{"formula": "ZrNiCuSi2", "sg": "I-4m2", "case": "[100] axis strained uniaxially by +1.2%", "xc": "DFT (r2SCAN)", "remark": "without LO-TO splitting", "top zone-centre optical mode [cm⁻¹]": 505}
{"formula": "MoRuGe", "sg": "P-6m2", "xc": "DFT (r2SCAN)", "remark": "without LO-TO splitting", "top zone-centre optical mode [cm⁻¹]": 288}
{"formula": "MgNi2Al", "sg": "P4/mmm", "xc": "MACE-MPA-0 (machine-learned potential)", "remark": "without LO-TO splitting", "top zone-centre optical mode [cm⁻¹]": 301}
{"formula": "In2Au3As5", "sg": "R3m", "xc": "MACE-MPA-0 (machine-learned potential)", "remark": "without LO-TO splitting", "top zone-centre optical mode [cm⁻¹]": 185}
{"formula": "WMoPt2", "sg": "Pmm2", "xc": "DFT (PBEsol)", "remark": "without LO-TO splitting", "top zone-centre optical mode [cm⁻¹]": 219}
{"formula": "L12 VPt3", "case": "[001] axis strained uniaxially by +1.5%", "xc": "CHGNet 0.3.0 (machine-learned potential)", "remark": "without LO-TO splitting", "top zone-centre optical mode [cm⁻¹]": 140}
{"formula": "ZrWSi", "sg": "Ima2", "xc": "DFT (PBEsol)", "remark": "without LO-TO splitting", "top zone-centre optical mode [cm⁻¹]": 426}
{"formula": "MgZnO2", "sg": "Cmmm", "xc": "DFT (PBEsol)", "remark": "without LO-TO splitting", "top zone-centre optical mode [cm⁻¹]": 590}
{"formula": "Sn3SSe2", "sg": "C2/c", "xc": "DFT (PBEsol)", "remark": "without LO-TO splitting", "top zone-centre optical mode [cm⁻¹]": 174}
{"formula": "CsSnH", "sg": "Ama2", "case": "under +2.25% shear between [010] and [100]", "xc": "DFT (PBEsol)", "remark": "without LO-TO splitting", "top zone-centre optical mode [cm⁻¹]": 1522}
{"formula": "L12 VRh3", "case": "[001] axis strained uniaxially by +1.2%", "xc": "hybrid DFT (HSE06)", "remark": "without LO-TO splitting", "top zone-centre optical mode [cm⁻¹]": 247}
{"formula": "Ba2SrTi3O9", "sg": "P3m1", "xc": "rigid-ion Morse (force field)", "remark": "doubtful; without LO-TO splitting", "top zone-centre optical mode [cm⁻¹]": 760}
{"formula": "zincblende SiGe", "case": "-1.2% equibiaxial strain in (110)", "xc": "PET-MAD-S 1.6 (machine-learned potential)", "remark": "without LO-TO splitting", "top zone-centre optical mode [cm⁻¹]": 423, "measured": "Si0.5Ge0.5 (diamond-type random alloy, Fd-3m): highest zone-centre phonon 490 cm⁻¹ (film, 300 K, Raman scattering)"}
{"formula": "Be2SnGeAs4", "sg": "I-4", "case": "+2% (001) biaxial strain, out-of-plane dimension fixed", "xc": "PET-OMat-S (machine-learned potential)", "remark": "without LO-TO splitting", "top zone-centre optical mode [cm⁻¹]": 502}
{"formula": "Sc2InAlN4", "sg": "C2/m", "case": "[100] axis strained uniaxially by -2.4%", "xc": "DFT (PBEsol)", "remark": "without LO-TO splitting", "top zone-centre optical mode [cm⁻¹]": 656}
{"formula": "Ni2AuIn", "sg": "P4/mmm", "xc": "DFT (r2SCAN)", "remark": "without LO-TO splitting", "top zone-centre optical mode [cm⁻¹]": 222}
{"formula": "PbSi5C6", "sg": "P31m", "xc": "PET-MAD-S 1.6 (machine-learned potential)", "remark": "without LO-TO splitting", "top zone-centre optical mode [cm⁻¹]": 900}
{"formula": "tetragonal AgInS2", "xc": "hybrid DFT (HSE06)", "remark": "without LO-TO splitting", "top zone-centre optical mode [cm⁻¹]": 331}
{"formula": "V4ZnAlN2", "sg": "P-6m2", "xc": "PET-OMat-S (machine-learned potential)", "remark": "without LO-TO splitting", "top zone-centre optical mode [cm⁻¹]": 601}
{"formula": "L12 CrPt3", "sg": "Pm-3m", "case": "+1.5% biaxial strain in the (001) plane", "xc": "PET-OMat-S (machine-learned potential)", "remark": "without LO-TO splitting", "top zone-centre optical mode [cm⁻¹]": 197}
{"formula": "CaSr2As2", "sg": "P-3m1", "xc": "DFT-LDA", "remark": "without LO-TO splitting", "top zone-centre optical mode [cm⁻¹]": 176}
{"formula": "gamma-TiCu", "case": "-1.5% equibiaxial strain in (110)", "xc": "hybrid DFT (HSE06)", "remark": "without LO-TO splitting", "top zone-centre optical mode [cm⁻¹]": 331}
{"formula": "FeAlH6", "sg": "R-3", "xc": "HSE03", "remark": "without LO-TO splitting", "top zone-centre optical mode [cm⁻¹]": 2075}
{"formula": "W4VN5", "sg": "P-6m2", "xc": "MACE-MPA-0 (machine-learned potential)", "remark": "without LO-TO splitting", "top zone-centre optical mode [cm⁻¹]": 570}